With GGA-PBE, we obtain for Y2Ni3Ge3Si2 [Ibam] a maximum atom-resolved spin moment of 0.000 Bohr magnetons.
With GGA-PBEsol, we obtain for double perovskite Ba2LiOsO6 ((111) in-plane biaxial strain of +1.5%, no out-of-plane cell relaxation) (remark: doubtful: the smearing may have much effect on the result) a maximum atom-resolved spin moment of 0.000 Bohr magnetons.
Calculations on NiBi2SiO6 [R3] with PBEsol0 yield a maximum atom-resolved spin moment of 1.720 Bohr magnetons.
Experiment gives CaCoSi2O6 (C2/c) an ordered moment of 3.3 μB (for Co, neutron powder diffraction). With GGA-PBEsol, we obtain for clinopyroxene CaCoSi2O6 (ferromagnetically ordered) a maximum atom-resolved spin moment of 2.568 Bohr magnetons.
With LDA, we obtain for BaFe2S4 [P6322] a maximum atom-resolved spin moment of 2.679 Bohr magnetons.
Calculations on Mn2SeTe [P-6m2] (biaxially strained by -2.4% in the (0001) plane) with GGA-PBE yield a maximum atom-resolved spin moment of 3.824 Bohr magnetons, an E(ε) − E(0) of 7.540 meV atom⁻¹ and a mean biaxial stress (tension positive) of -2.077 GPa.
Calculations on Cs4MnAs2Cl12 [R-3m] (-0.75% axial strain in the [1-100] direction) with GGA-PBEsol yield a maximum atom-resolved spin moment of 4.195 Bohr magnetons, an E(ε) − E(0) of 0.130 meV atom⁻¹ and a longitudinal stress in uniaxial tension (+) or compression (−) of -0.207 GPa.
With GGA-PBE, we obtain for MgNi2O4 [Fddd] (lattice fixed to that of MgMn2O4) a maximum atom-resolved spin moment of 0.715 Bohr magnetons.
Calculations on AgCoVF6 [Cmm2] with PBE+U yield a maximum atom-resolved spin moment of 2.810 Bohr magnetons.
With PW91, we obtain for K2ReCl3Br3 [R3m] a maximum atom-resolved spin moment of 2.509 Bohr magnetons.
With r²SCAN, we obtain for Rb2Co3HfF12 [R-3m] a maximum atom-resolved spin moment of 2.750 Bohr magnetons.
Calculations on sarcopside-type Ni3P2O8 [P21/c] (at 6 GPa) with HSE yield a maximum atom-resolved spin moment of 1.744 Bohr magnetons.